First-principles data

Calculations on CuAuCa$_2$ (space group Fm-3m, No. 225) with r²SCAN yield a frequency of the lowest Γ-point optical mode (negative values denote imaginary frequencies) of 58.85 cm-1, an electron-phonon interaction constant lambda of 0.425 and a 300 K electron mean free path of 7.585 nm.
Calculations on wolframite indium orthotantalate (space group P2/c, No. 13) with HSE12s (remark: without LO-TO splitting) yield an ω$_{max}$(Γ) of 853 cm-1. When InTaO4 (P2/c) is measured, the highest zone-centre phonon is 829 cm⁻¹ (powder, Raman scattering).
Calculations on BaNd$_3$N (space group Pm-3m, No. 221) with AM05+U+SOC yield a total magnetic moment per atom of 1.92 Bohr magnetons per atom.
Calculations on MoSrF$_6$ (space group P312, No. 149) ((11-20) plane strained biaxially by +1.6%, remaining dimensions unchanged) with PBEsol (remark: without LO-TO splitting) yield an ω$_{max}$(Γ) of 600 cm-1.
With PBEsol, we obtain for CuTi$_3$ (space group P4/mmm, No. 123) an atomic volume of 15.2 Å^3/atom. In experiments on it, the volume is 15.53 Å³/atom (diffraction).
Calculations on Zr$_3$SeS (space group Cmcm, No. 63) with HSE06+D3(BJ) yield an atomic volume of 19.1 Å^3/atom.
With OFR2, we obtain for SnMgPb$_2$Te$_4$ (space group R-3m, No. 166) a hole effective mass m$_h$* harmonically averaged over directions of 0.150 mₑ.
Calculations on AlBN2 (space group Pc) (+1.5% uniaxial strain along [001]) with GW (G₀W₀@HSE06) yield a theoretical smallest valence-to-conduction band gap at the same k-point of 4.989 eV.